According to DFT (r2SCAN), monoclinic ZrTa5Ru8Ga2 [P2/m, #10] has a calculated band-gap energy of 0.00 eV.

According to vdW-DF, the (311) surface of cuprite cuprous oxide (film 6.4 angstroms in thickness) has a CBM depth below vacuum of 4.12 eV. When Cu2O (cuprite, Pn-3m) is measured, the electron affinity is 3.1 eV (300 K, approximate).

According to DFT (PBEsol), the (100) surface of orthorhombic Co3Al2B2 [Cmmm, #65] (film 5.8 angstroms in thickness) (remark: doubtful: the cells may differ in a second way, such as a distortion that only some of them made, so their differences needn't come from the stated change) has a DOS within ~0.2 eV of E_F of 0.757 states/eV per atom and a spin polarization P close to the Fermi level of -21.96 %.

At the HSE06+D3 level, a sheet of monoclinic RhGaSe3 [P21/m, #11] (3-layer-thick film) shows an ionisation energy of 6.06 eV.

At the MS0 level, a neutral Kr interstitial in Sn2GeTe4 [P-1] (35-atom cell) shows a DOS within ~0.4 eV of E_F of 0.416 states/eV per atom.

According to v2-sregTM, the (10-10) surface of hexagonal Ca3PtGa3Sn2 [P-62m, #189] (film 18.7 angstroms in thickness) has a work function of 3.38 eV.

According to DFT (r2SCAN), neutral niobium on the iridium site in monoclinic Nb2Mo4IrAl [Pm, #6] (simulation box of 32 atoms) has an average outward breathing displacement of the defect's nearest neighbours of 0.029 Å and a maximum host-atom displacement of 0.089 Å.

According to DFT (r2SCAN), a sheet of rhombohedral SnGeO3 [R-3, #148] (2-layer-thick film) has a CBM depth below vacuum of 2.55 eV.

At the HISS level, monoclinic Sc3AsS2 [C2/m, #12] shows a DOS within ~0.4 eV of E_F of 0.344 states/eV per atom.

At the optB88-vdW level, silicon substituting for oxygen (next to 1 Al and 2 W) in orthorhombic WAlO4 [Cmmm, #65] (with 25% silicon) shows a DOS within ~0.4 eV of E_F of 0.315 states/eV per atom.

According to PET-OMat-S (machine-learned potential), monoclinic CaFeGe2O6 [C2/c, #15] has a VRH shear modulus G of 39.57 GPa, a Young's modulus (Voigt–Reuss–Hill average) of 103.3 GPa, a Poisson's ratio (Voigt–Reuss–Hill average) of 0.305, a longitudinal wave velocity of the polycrystalline aggregate of 5.643 km s⁻¹, a polycrystalline transverse sound velocity of 2.990 km s⁻¹ and an elastic-constant Debye temperature T_D of 427.0 K.

At the hybrid DFT (HSE06) level, palladium substituting for silver in tetragonal CaAg2O4 [I41/a, #88] (1-in-8 replacement) shows an energy of substitution of -0.93 eV.

According to DFT (r2SCAN), trigonal ZrTa5Al2C4 [P-3m1, #164] has a DOS within ~0.4 eV of E_F of 0.238 states/eV per atom.

According to rMS-RPBEl, the (11-20) surface of trigonal YScAu2Ge2 [P3m1, #156] (film 8.7 angstroms in thickness) has a work function of 3.78 eV.

At the hybrid DFT (HSE06) level, the (100) surface of Ga4AlN3P2 [C2] (11.5 Å film) shows an ionisation energy of 5.77 eV.

At the r²SCAN-L level, the (100) surface of monoclinic Ti2Al5 [C2/m, #12] (film 11.3 angstroms in thickness) shows a work function of 3.69 eV.

According to DFT (LDA), a sheet of GeSe [R-3m] (4 layers) has an ionisation energy of 4.37 eV. In the lab, GeSe (orthorhombic layered, Pnma) shows an ionisation energy of 5.48 eV (XPS).

According to DFT (r2SCAN), a neutral zirconium-site vacancy in tetragonal ZrWN [P4/nmm, #129] (simulation box of 24 atoms) has a maximum host-atom displacement of 0.183 Å.

According to DFT (r2SCAN), iron substituting for silicon in trigonal BaCa2MgSi2O8 [P-3, #147] (1-in-6 replacement) has a total magnetic moment per cell of 4 μB and a highest spin moment of any atom of 3.013 μB.

According to mTASK, arsenic substituting for oxygen (next to 2 V) in cubic hafnium pyrovanadate [Pa-3, #205] (1-in-28 replacement) has a total magnetic moment per cell of 1 μB and a highest spin moment of any atom of 0.511 μB.

At the DFT (r2SCAN) level, a neutral O interstitial in Ag6GaAl [P4/mmm] (32-atom cell, from the pure elements) (remark: doubtful) shows a defect formation enthalpy ΔH_f of -1.60 eV.

According to DFT (LDA), the (110) surface of tetragonal Zr4Al [I4/m, #87] (film 9.9 angstroms in thickness) has a DOS within ~0.2 eV of E_F of 1.335 states/eV per atom.

According to vdW-DF2, CeCuOS [P4/nmm] has a total magnetic moment per atom of 0.25 μ_B/atom.

According to MACE-MPA-0 (machine-learned potential), S substituting for As (site 4 of 5) in In3GaAs4 [Amm2] (1 in 16) has an energy of substitution of -0.32 eV.

At the hybrid DFT (HSE06) level, orthorhombic Cu4Zn2SiGeS4Te4 [Amm2, #38] shows a calculated band-gap energy of 0.57 eV.

At the DFT (PBEsol) level, the (10-10) surface of trigonal SrScPt2Ga2 [P-3m1, #164] (film 11.4 angstroms in thickness) shows a surface formation energy of 1.55 J/m^2.

According to hybrid DFT (HSE06), gallium substituting for titanium (next to 1 S and 5 Se) in a sheet of Hf3Ti2S4Se6 (1-in-4 replacement) (remark: doubtful) has a work function of 6.38 eV.

At the DFT (PBEsol) level, rhenium substituting for lead in rock-salt lead telluride [Fm-3m, #225] (with 3.7% rhenium) (remark: doubtful: the moment doesn't fit the electron count, so bands are partly filled on this k-mesh) shows a calculated electronic gap between occupied and empty levels of 0.000 eV and a calculated largest gap near E_F of 0.248 eV. Experiment gives undoped PbTe (Fm-3m) a band gap of 0.32 eV (298 K).

According to DFT (r2SCAN), monoclinic HfPtSi [P21/m, #11] has a formation energy per atom of -1.15 eV atom⁻¹.

At the r²SCAN+SOC level, zirconium substituting for yttrium in orthorhombic YCu3Al2 [Cmcm, #63] (1-in-4 replacement) shows a DOS within ~0.4 eV of E_F of 0.411 states/eV per atom.

According to MACE-MPA-0 (machine-learned potential), monoclinic Mn2Fe [C2/c, #15] has a bulk modulus B_0 of 254 GPa.

At the hybrid DFT (HSE06) level, neutral interstitial hydrogen in rhombohedral strontium disilicide (SrSi2) [R-3m, #166] (simulation box of 24 atoms) shows a DOS within ~0.4 eV of E_F of 0.181 states/eV per atom.